Calculated properties

tetragonal FeCoNi6 (space group P4/mmm) by HSE -> average volume per atom 11.2 Å³ per atom
tetragonal SrCo2SiGe (space group I4mm) by r²SCAN -> average volume per atom 17.1 Å³ per atom
rhombohedral NaZnSeH (space group R-3m) by HSE -> average volume per atom 18.7 Å³ per atom
Sr2LaTaO6 (space group C2/m) by r²SCAN -> average volume per atom 15.2 Å³ per atom
rhombohedral Mg2Sc3AlO8 (space group R-3m) by SevenNet-l3i5 (machine-learned potential) -> average volume per atom 11.6 Å³ per atom
orthorhombic Y8C2BiSb3 (space group Amm2) by PET-OMat-S (machine-learned potential) -> average volume per atom 26.0 Å³ per atom
hexagonal Mn2P (space group P63/mmc) by vdW-DF-C09 (remark: doubtful: it relaxed to a cell whose proportions differ from the given one's by over 8%) -> average volume per atom 11.1 Å³ per atom [expt.: Mn2P (P-62m): volume = 12.26 Å³/atom (diffraction)]
monoclinic La8Pd2Se2S3O (space group C2/m), at 3 GPa by r²SCAN -> average volume per atom 25.0 Å³ per atom
monoclinic Rh6SnPb (space group Cm) by PET-OMAD-S (machine-learned potential) -> average volume per atom 15.1 Å³ per atom
tetragonal BaPbMnO4 (space group I4mm) by MACE-MPA-0 (machine-learned potential) -> average volume per atom 15.1 Å³ per atom
hexagonal HfZrC2 (space group P63/mmc) by GGA-PBEsol -> average volume per atom 12.5 Å³ per atom
Mn2Ru5RhGa4 (space group Cm), +2% biaxial strain in the (010) plane by CHGNet 0.3.0 (machine-learned potential) (remark: not the ground state) -> average volume per atom 13.8 Å³ per atom
monoclinic Cu4ZnCdSn2S8 (space group C2), (001) plane strained biaxially by +1% by r²SCAN -> average volume per atom 20.7 Å³ per atom
Fe6TlSn (space group P4/mmm), no spin by GGA-PBEsol -> average volume per atom 12.4 Å³ per atom
triclinic Co2AlInO8 (space group P-1) by r²SCAN -> average volume per atom 9.7 Å³ per atom
CoWAs2 (space group P63/mmc) by SOGGA11 -> average volume per atom 15.4 Å³ per atom